[RPBE] K2Ce(PO4)2 in I41/amd: volume = 17.1 Å³/atom; vs experiment: volume 15.86 Å³/atom (diffraction)
[SCAN] chalcopyrite AgGaS2 in I-42d: volume = 21.4 Å³/atom; vs experiment: volume 21.30 Å³/atom (diffraction)